When KO3Cl (P21/m) is measured, the band gap is 8.0 eV (reflection and photoemission yield spectra). According to HSE06, monoclinic KO3Cl has a theoretical smallest direct gap of 7.190 eV.
According to revPBE, GeSiO4 in P-421m (+2.4% biaxial strain in the (001) plane, other dimensions held) has a theoretical smallest direct gap of 2.419 eV.
At the HSE03 level, Li2SrTaNbO7 in Cmmm shows a theoretical smallest direct gap of 2.986 eV.
According to HSE06, K2VSbO6 in Fm-3m (at 9 GPa) has a theoretical smallest direct gap of 2.528 eV.
According to HSE06@PBE, Zn3In2GeO8 in Cm has a theoretical smallest direct gap of 2.822 eV.
Experiment gives MgGeO3 (Pbca) at ambient pressure an optical gap of 5.68 eV (polycrystal, 295 K, diffuse reflectance). According to revPBE+D3(BJ), MgGeO3 in P4mm (at 1.5 GPa) has a theoretical smallest direct gap of 2.708 eV.
According to HSE06, Sr2ScTe3F in I4mm (at 3 GPa) has a theoretical smallest direct gap of 1.494 eV.
According to B3LYP, CdZnO2 in Pmc21 (+3% uniaxial strain along [001]) has a theoretical smallest direct gap of 1.859 eV.